DFT results

formula  space group  theory  volume [Å³ per atom]  measured
Ba3Hf2SbO9  P3m1  r²SCAN  15  -
LiCo2O4  P2/m  HSE  9  -
KNaTa2O5F2  Ima2  r²SCAN  14  -
Mg2TiS4  Cmm2  HSE  19  -
MgAl2Si2  P-3m1  r²SCAN  19  -
tristrontium tungstate  P2_1/c  r²SCAN  15  -
K2MgH4  I4/mmm  r²SCAN  16  volume = 15.82 Å³/atom (diffraction)
BaPtC3  P-3m1  r²SCAN  17  -
K4S3Cl2  Pnma  r²SCAN+rVV10  28  -
barium cyanamide  R-3m  r²SCAN+rVV10  20  -
Sr2PdSiC6  R3m  GGA-PBEsol  15  -
KNa3Ra2  P63/mmc  r²SCAN  56  -